Simulation summary

sinhalite (MgAlBO4) by r²SCAN -> computed energy gap 7.16 eV
monoclinic Cu2 Hg1 S1 Se3 Si1 (space group #8) by HSE -> computed energy gap 1.08 eV
triclinic Lu8 O11 (space group #1) by HSE -> computed energy gap 1.31 eV
Si16S31 (space group P1) by HSE -> computed energy gap 3.14 eV
MgTiTeO6 (space group P42nm) by HSE -> computed energy gap 3.62 eV
Sr15Co2Sc2Ti6O35 (space group P-1) by HSE -> computed energy gap 1.18 eV
monoclinic Cu2 Mg1 S1 Se3 Si1 (space group #8) by an optimally tuned hybrid with spin-orbit coupling -> computed energy gap 2.51 eV
trigonal Br2 Cl4 Ga1 I3 Sn3 (space group #147) by HSE06+D3 -> computed energy gap 2.78 eV
LiSrAlF6 (space group P-31c) by HSE -> computed energy gap 9.75 eV [experiment: optical gap 10.4 eV (optical absorption edge)]
rhombohedral Ge3 O16 Ti3 Zn4 (space group #155) by HSE -> computed energy gap 4.75 eV
Ga3AlN4 (space group Cmcm) by HSE -> computed energy gap 3.71 eV [experiment: Ga3AlN4 (alloy, P63mc): band gap 3.95 eV (film, 106 nm, 300 K, spectroscopic ellipsometry)]
monoclinic Cu1 Ge1 Pt14 (space group #3) by r²SCAN -> computed energy gap 0.00 eV
LaLu2O3N (space group Pnma) by HSE -> computed energy gap 2.61 eV
orthorhombic F1 Ga11 H1 N11 (space group #31) by HSE06+D3 -> computed energy gap 3.48 eV
cubic ordered Ga0.25Al0.75As (space group #215) by HSE -> computed energy gap 1.93 eV [experiment: Ga0.25Al0.75As (alloy, F-43m): band gap 2.0 eV (300 K, indirect, Schottky barrier photoresponse)]
NaSc6RhI12 (space group R-3) by HSE -> computed energy gap 0.77 eV
MgAs2O6 (space group P42/mnm) by r²SCAN -> computed energy gap 1.50 eV
tetragonal B2 N4 Sr3 (space group #139) by evGW0 -> computed energy gap 3.81 eV
tetragonal Pt2 Sc1 Zr2 (space group #139) by r²SCAN -> computed energy gap 0.00 eV
tetragonal Al2 Ge1 Ti1 (space group #139) by r²SCAN -> computed energy gap 0.00 eV
NASICON-type SrTi4(PO4)6 by r²SCAN+U -> computed energy gap 3.47 eV
Ag2FeO4 (space group Fd-3m) by r²SCAN -> computed energy gap 0.19 eV
tetragonal Ga1 O6 Sr2 Ta1 (space group #87) by HSE -> computed energy gap 5.68 eV
CdCoS2 (space group Pna21) by HSE -> computed energy gap 3.06 eV
cubic As1 Rh1 Se1 (space group #198) by DD-r²SCANH with spin-orbit coupling -> computed energy gap 1.30 eV
orthorhombic Br1 Cd2 Cl5 Cs1 Rb1 (space group #26) by HSE -> computed energy gap 3.13 eV
orthorhombic ordered In0.2Al0.8Sb (space group #44) by HSE -> computed energy gap 1.60 eV
Mg3Al6Si2C8 (space group P21/c) by HSE -> computed energy gap 2.69 eV
rhombohedral Be27 Po1 S26 (space group #160) by HSE -> computed energy gap 1.68 eV
tetragonal Ba3 O5 Ti1 (space group #140) by HSE -> computed energy gap 4.23 eV
orthorhombic ordered Mg0.5Zn0.5Te (space group #33) by HSE -> computed energy gap 2.77 eV
orthorhombic Ge1 Pt1 Se1 (space group #29) by HSE -> computed energy gap 0.91 eV